First-principles data

r²SCAN gives InCuBa2S4 (P21) a calculated density of 4.43 g/cm^3, a ΔE vs. competing phases of 46 meV per atom and a cohesive energy per atom of 4.28 eV per atom.
r²SCAN predicts that ordered In0.4Ga0.6N (Pna21) has a calculated E_g^dir of 1.22 eV. Experimentally, In0.4Ga0.6N (alloy, P63mc) has a band gap of 2.05 eV (film, optical transmission).
r²SCAN gives a MoB(105) slab (I41/amd) a specific surface energy of 3.09 J/m^2.
r²SCAN predicts that an Al9Mn3Y2Ca4(20-1) slab (P-3m1) has a specific surface energy of 1.16 J/m^2.
r²SCAN+rVV10 predicts that TaIrRuSe6 (Pmn21) has an E_form of -0.63 eV per atom.
PBEsol+DMFT at 300 K with a fixed double counting, paramagnetic gives Al4Co5 (I4/mmm) (double counting: fixed, bands: pbesol, kelvin: 300) an energy gap from paramagnetic DMFT of 0.0 eV, a DMFT mass enhancement of 2.57, a Sommerfeld constant per formula unit calculated within DMFT of 64.2 mJ/(mol K²), a DMFT long-time local moment along one axis in the paramagnetic state, maximum over sites of 0.58 μ_B and a largest DMFT instantaneous local moment m_inst along the spin quantisation axis of 1.50 μ_B.
r²SCAN predicts that GaIr2RuMn4 (I-4m2) has a bulk modulus of 175 GPa.
r²SCAN predicts that Cu4MgCe (F-43m) has a cell volume per atom of 15.8 Å3/atom.
GW (G₀W₀@HSE06) gives ordered RbSe0.25S0.75 (Cmmm) (start: HSE06) a calculated energy band gap of 4.03 eV.
r²SCAN predicts that a LaLiGe(10-11) slab (P63mc) has a specific surface energy of 0.89 J/m^2.
r²SCAN gives SrHfSnS5 (C2/m) a calculated density of 4.31 g/cm^3, a ΔE vs. competing phases of 121 meV per atom and a cohesive energy per atom of 4.65 eV per atom.
r²SCAN gives AlAu6Si (Pmc21) a calculated density of 14.27 g/cm^3, a ΔE vs. competing phases of 35 meV per atom, a cohesive energy per atom of 3.70 eV per atom and a density of states at the Fermi level of 0.28 per eV per atom.
r²SCAN+rVV10 predicts that Ge5OSe4 (P-3) has an E_form of -0.43 eV per atom.
G0W0 with the Bethe-Salpeter equation (from r²SCAN) predicts that Si2O3F2 (P321) has a lowest zero-momentum exciton energy E_X (G0W0/BSE) of 9.32 eV and a calculated E_b of the optical-gap exciton of 1.73 eV.
r²SCAN+rVV10 predicts that Rh(CO2)(CO3) (P3) has a calculated energy band gap of 1.09 eV.
r²SCAN+rVV10 predicts that AuSbO2 (P1) has an E_form of -1.10 eV per atom.
r²SCAN predicts that Co5Ge (R32) has a modulus of elasticity in shear of 51 GPa and an E-modulus of 142 GPa.
r²SCAN predicts that Ba23Ca17O40 (P3) (no spin) has an E_form of -2.89 eV per atom.
r²SCAN+rVV10 predicts that InZnAg2 (P4/mmm) has an E_form of -0.01 eV per atom.
r²SCAN gives WNbSrO6 (P212121) (remark: the magnetic order is undecided) a maximum on-site magnetic moment of 0.20 μ_B, a J_s of 0.00 T, a magnitude of the spin polarization at the Fermi level of 0.00 % and an energy by which FM order is favored over the best competing order of -2 meV per magnetic atom.
r²SCAN+rVV10 gives TiSc2SrS6 (P212121) a cell volume per atom of 21.5 Å3/atom.
PET-MAD, harmonic, on a structure that the potential relaxed and DFT didn't predicts that IrIn2O5 (C2/m) has a wavenumber of the lowest-lying q = 0 optical phonon computed with an ML potential (negative for an unstable mode) of 105 cm^-1, a highest Γ-point phonon frequency without LO-TO splitting (machine-learning potential) of 685 cm^-1, a lowest vibrational wavenumber among modes that double the unit cell (machine-learned force field, negative when imaginary) of 40 cm^-1, a frequency of the most unstable phonon mode with a machine-learned interatomic potential (negative, or 0 if all modes are stable) of 0 cm^-1, a maximum phonon frequency (machine-learning potential) of 685 cm^-1 and an average phonon frequency from a machine-learning interatomic potential of 349 cm^-1.
r²SCAN+rVV10 predicts that Bi2PrO4Cl (P4/mmm) has a bulk modulus of 78 GPa.
HSE06 gives AgBO2 (I-4m2) a calculated energy band gap of 2.97 eV.
r²SCAN gives Fe16Al6GeO32 (P1) an E_form of -2.03 eV per atom.
r²SCAN+U predicts that a corundum-type Cr2O3(0001) slab has a specific surface energy of 1.91 J/m^2.
r²SCAN predicts that the (001) surface of CoPd2Au2 (I4/mmm) has a specific surface energy of 0.97 J/m^2.
r²SCAN gives a VAsO5(011) slab (P1) (remark: perhaps lowered by a distortion) a specific surface energy of 0.37 J/m^2.
r²SCAN gives alpha-AlLiH4 an E_form of -0.20 eV per atom. As measured, it has a formation enthalpy of -28.5 kcal/mol, or -0.206 eV/atom (298 K).
r²SCAN predicts that RuTiO4 (P21/c) has a calculated E_g^dir of 0.35 eV.
r²SCAN+rVV10 predicts that Mg2VSe4F (Pm) has a calculated density of 4.68 g/cm^3, a ΔE vs. competing phases of 108 meV per atom and a density of states at the Fermi level of 0.16 per eV per atom.
r²SCAN predicts that SiO2 (I4/mcm) has a modulus of elasticity in shear of 29 GPa and an E-modulus of 73 GPa. When SiO2 (amorphous, fused quartz) is measured, the Young's modulus is 70 GPa. When SiO2 (amorphous, fused silica) is measured, the shear modulus is 32 GPa.